First-principles data

compound  space group  measured  method  mean atomic volume [Å^3/atom]
Ba4Al3TiO4(PO4)4F4  P-1  -  r²SCAN  13
Li6CuB4O10  P-1  Li6CuB4O10 (P1): volume = 9.40 Å³/atom (153 K, diffraction)  r2SCAN+U  9
LaPt3Ga6  P21/m  -  r²SCAN  18
TlLaP2S6  P21/c  -  r2SCAN+rVV10  24
CaIrO3-type iron sesquioxide  -  Fe2O3 (R-3c): volume = 10.06 Å³/atom (diffraction)  r2SCAN+U  10
Ni2Rh5Pt  I4/mmm  -  r²SCAN  13
SrCoPH  P4/nmm  -  r²SCAN  16
KGaAs2O7  P-1  volume = 13.77 Å³/atom (293 K, diffraction)  r²SCAN  14
C12H12Cl4N2O2Pu  P-1  volume = 12.38 Å³/atom (100 K, diffraction)  r2SCAN+rVV10  12
MnSc3Se6  R3  -  r²SCAN  24
CsK2Cu3As2  R-3m  -  r2SCAN+rVV10  25
AuInO2  P63/mmc  -  r²SCAN  15
TiV2Ir  P42/mmc  -  r²SCAN  14
La2MgRh4Ga3  P-4m2  -  r²SCAN  19
RbAu4Ga4  I4/m  -  r²SCAN  22
Mg2MnRhAs2  Ibam  -  r²SCAN  17